{"formula": "CLaRe2Si", "sg": "Cmcm", "xc": "SevenNet-l3i5 (machine-learned potential)", "remark": "without LO-TO splitting", "highest-frequency Γ mode without LO–TO splitting [cm-1]": 767}
{"formula": "ordered Hf0.75Zr0.25N", "sg": "Cmmm", "xc": "MACE-MPA-0 (machine-learned potential)", "remark": "without LO-TO splitting", "highest-frequency Γ mode without LO–TO splitting [cm-1]": 492}
{"formula": "CaHMgN", "sg": "I4_1md", "xc": "PBE+D3(BJ)", "remark": "without LO-TO splitting", "highest-frequency Γ mode without LO–TO splitting [cm-1]": 1098}
{"formula": "AgTi2", "sg": "I4/mmm", "case": "keeping the Zr2Ag lattice", "xc": "CHGNet 0.3.0 (machine-learned potential)", "remark": "doubtful: it relaxed to a cell whose proportions differ from the given one's by over 8%; without LO-TO splitting", "highest-frequency Γ mode without LO–TO splitting [cm-1]": 138}
{"formula": "MoS2", "case": "sheet, +0.5% uniaxial strain along a shortest lattice vector", "xc": "MACE-MPA-0 (machine-learned potential)", "remark": "without LO-TO splitting", "highest-frequency Γ mode without LO–TO splitting [cm-1]": 447}
{"formula": "Ge4SiTi3", "sg": "P-43m", "xc": "PET-OMat-S (machine-learned potential)", "remark": "without LO-TO splitting", "highest-frequency Γ mode without LO–TO splitting [cm-1]": 309}
{"formula": "AlN5Y4", "sg": "R-3m", "xc": "SevenNet-l3i5 (machine-learned potential)", "remark": "without LO-TO splitting", "highest-frequency Γ mode without LO–TO splitting [cm-1]": 609}
{"formula": "CCrNTi", "sg": "P4/mmm", "xc": "DFT-PBEsol", "remark": "without LO-TO splitting", "highest-frequency Γ mode without LO–TO splitting [cm-1]": 628}
{"formula": "Al5As4Sb", "sg": "I-4m2", "xc": "DFT-PBEsol", "remark": "without LO-TO splitting", "highest-frequency Γ mode without LO–TO splitting [cm-1]": 374}
{"formula": "InAlO3", "sg": "R3c", "case": "+2.25% biaxial strain in the (0001) plane, other dimensions held", "xc": "DFT-PBEsol", "remark": "without LO-TO splitting", "highest-frequency Γ mode without LO–TO splitting [cm-1]": 630}
{"formula": "FeMn", "sg": "P4/mmm", "case": "-3% equibiaxial strain in (100)", "xc": "DFT (LDA)", "remark": "doubtful; without LO-TO splitting", "highest-frequency Γ mode without LO–TO splitting [cm-1]": 222}
{"formula": "CCa3Te", "sg": "Pm-3m", "xc": "DFT-PBEsol", "remark": "without LO-TO splitting", "highest-frequency Γ mode without LO–TO splitting [cm-1]": 361}
{"formula": "GaAlAsSb", "sg": "R3m", "case": "+0.8% biaxial strain in the (0001) plane", "xc": "MACE-MPA-0 (machine-learned potential)", "remark": "without LO-TO splitting", "highest-frequency Γ mode without LO–TO splitting [cm-1]": 297}
{"formula": "alpha-quartz GeO2", "sg": "P3221", "xc": "DFT-PBEsol", "remark": "without LO-TO splitting", "highest-frequency Γ mode without LO–TO splitting [cm-1]": 902, "experiment": "highest zone-centre phonon 960 cm⁻¹ (Raman)"}
{"formula": "In3Lu", "sg": "Pm-3m", "case": "keeping the LaIn3 lattice", "xc": "DFT-r2SCAN", "remark": "without LO-TO splitting", "highest-frequency Γ mode without LO–TO splitting [cm-1]": 107}
{"formula": "TiSnPt2S8", "sg": "C2/m", "xc": "GFN1-xTB (tight binding)", "remark": "doubtful: it relaxed to a cell whose proportions differ from the given one's by over 8%; without LO-TO splitting", "highest-frequency Γ mode without LO–TO splitting [cm-1]": 359}
{"formula": "CaCrLu2O6", "sg": "R-3", "xc": "MACE-MPA-0 (machine-learned potential)", "remark": "without LO-TO splitting", "highest-frequency Γ mode without LO–TO splitting [cm-1]": 607}
{"formula": "Al3Co", "sg": "P4/mmm", "xc": "DFT-PBE", "remark": "without LO-TO splitting", "highest-frequency Γ mode without LO–TO splitting [cm-1]": 307}
{"formula": "MoS2Se2W", "sg": "P-6m2", "xc": "SevenNet-l3i5+D3(BJ) (machine-learned potential)", "remark": "without LO-TO splitting", "highest-frequency Γ mode without LO–TO splitting [cm-1]": 456}
{"formula": "stannite Cu2HgGeS4", "sg": "I-42m", "case": "+2.25% biaxial strain in the (001) plane, other dimensions held", "xc": "DFT-r2SCAN", "remark": "without LO-TO splitting", "highest-frequency Γ mode without LO–TO splitting [cm-1]": 347}
{"formula": "BaAl2NbO6", "sg": "R32", "xc": "MACE-MPA-0 (machine-learned potential)", "remark": "without LO-TO splitting", "highest-frequency Γ mode without LO–TO splitting [cm-1]": 768}
{"formula": "matlockite-type ClFSr", "xc": "DFT-PBEsol", "remark": "without LO-TO splitting", "highest-frequency Γ mode without LO–TO splitting [cm-1]": 309}
{"formula": "ordered Si0.5Ge0.5", "sg": "Pm", "case": "uniaxial strain ∥ [001]: -1%", "xc": "GFN1-xTB (tight binding)", "remark": "without LO-TO splitting", "highest-frequency Γ mode without LO–TO splitting [cm-1]": 435, "experiment": "Si0.5Ge0.5 (diamond-type random alloy, Fd-3m): highest zone-centre phonon 490 cm⁻¹ (film, 300 K, Raman scattering)"}
{"formula": "AgAl5Cu4", "sg": "C2/m", "xc": "PET-OMat-S (machine-learned potential)", "remark": "without LO-TO splitting", "highest-frequency Γ mode without LO–TO splitting [cm-1]": 368}